Simulation summary

rev-vdW-DF2 gives oxygen [#58] a calculated smallest direct gap of 3.643 eV. HLE17 predicts that Ni2PtCoW2 [#99] has a density of states within about 0.2 eV of the Fermi level of 0.772 states/eV per atom, a spin polarisation near the Fermi level of -17.73 % and a largest spin moment on one atom of 1.700 μB. r2SCAN meta-GGA predicts that NaBaP [F-43m] has an onset of strong absorption (10 per μm) of 2.272 eV, a reflectance at 589 nm of 27.55 %, a refractive index at 589 nm of 3.185, an extinction coefficient at 589 nm of 0.266, a refractive index at 193 nm of 1.404 and an extinction coefficient at 193 nm of 1.421. DFT-LDA predicts that IrLiKCl6 [#149] (remark: doubtful: it includes the strain energy of another functional's geometry) has an energy of formation of -1.4 eV/atom. mBEEF predicts that HfAc2N2S2 [#139] has an onset of strong absorption (10 per μm) of 3.092 eV, a reflectance at 589 nm of 21.57 %, a refractive index at 589 nm of 2.728, an extinction coefficient at 589 nm of 0.128, a refractive index at 193 nm of 2.691 and an extinction coefficient at 193 nm of 1.633. optPBE-vdW gives vanadium monosulfide [#225] (remark: not the ground state; doubtful: it includes the strain energy of another functional's geometry) an energy of formation of -0.7 eV/atom. In the lab, VS (B8, P63/mmc) shows a formation enthalpy of -188 kJ/mol (298 K). GGA-PBEsol predicts that W2VO6 [P42/mnm] (remark: doubtful) has an energy of formation of -2.2 eV/atom. HSE06 hybrid DFT predicts that YLiCs2I6 [#225] (ε_[110] = -1%, uniaxial) has a mean electron mass of 0.91 m_e. r2SCAN meta-GGA gives ZnAg2SiSSe3 [#8] (+1.2% (001) biaxial strain) a mean electron mass of 0.15 m_e. BEEF-vdW gives VTiHfSe6 [#8] (ε_[010] = -3%, uniaxial) a density of states within about 0.2 eV of the Fermi level of 0.477 states/eV per atom, a spin polarisation near the Fermi level of 73.54 %, a largest spin moment on one atom of 1.264 μB, an energy relative to the unstrained cell of 6.675 meV/atom and a uniaxial stress, positive in tension of -2.873 GPa. r2SCAN meta-GGA gives ordered AgBr0.5I0.5 [#123] a volume of 26 Å³/atom. r2SCAN meta-GGA gives In3Ga5P7Sb [Pm] an energy of formation of -0.3 eV/atom. r²SCAN+rVV10+SOC predicts that Bi2HgAgSr2 [#156] (-0.75% (0001) biaxial strain) has a calculated band gap of 0.0 eV. HSE06 hybrid DFT gives C4H10Cl2N6O4Zn [#14] a calculated smallest direct gap of 6.327 eV. r2SCAN meta-GGA predicts that Ni3PtCo4 [#12] (-1.5% (100) biaxial strain) has a net moment of 1.2 μB/atom. QSGW gives cubic hafnium(IV) nitride (ε_biax = +3% in the (110) plane, all other strains zero) a calculated smallest direct gap of 2.125 eV. Experiment gives unstrained Hf3N4 (cubic Th3P4 type, I-43d) a band gap of 1.8 eV (nearly direct; spectroscopy combined with theory, soft X-ray spectroscopy). rev-vdW-DF2 predicts that Bi2SrS4 [#166] has an elastic constant C33 of 41.93 GPa, an elastic constant C44 of 24.38 GPa and a Poisson's ratio (Hill average) of 0.242. HSEsol predicts that Al3In4AgBa2 [#115] (remark: doubtful) has a density of states within about 0.2 eV of the Fermi level of 0.271 states/eV per atom. r2SCAN meta-GGA predicts that hcp Mg [P63/mmc] (+1% biaxial strain in the (0001) plane) (remark: doubtful: the k-mesh, or the interpolation on it, may be too coarse) has a lowest optical phonon at the zone centre (negative if imaginary) of 135.2 cm⁻¹. WC predicts that Co2CrGaO6 [R3] (+1.6% biaxial strain in the (0001) plane) has a net moment of 0.3 μB/atom. GGA-PBEsol predicts that Y5ScNi2Zn4 [C2/m] has a calculated band gap of 0.0 eV. GGA-PBEsol predicts that cubic potassium cadmium fluoride has an energy of formation of -2.4 eV/atom. GGA-PBEsol predicts that Ag4LaLi3 [#166] has a density of states within about 0.2 eV of the Fermi level of 0.437 states/eV per atom. revTPSS gives cubic antiperovskite Sr3SiO [#221] a calculated band gap of 0.0 eV. When Sr3SiO (Pnma) is measured, the optical gap is 0.84 eV (from a Tauc plot for a direct gap, at room temperature, by diffuse reflectance, on a pressed powder).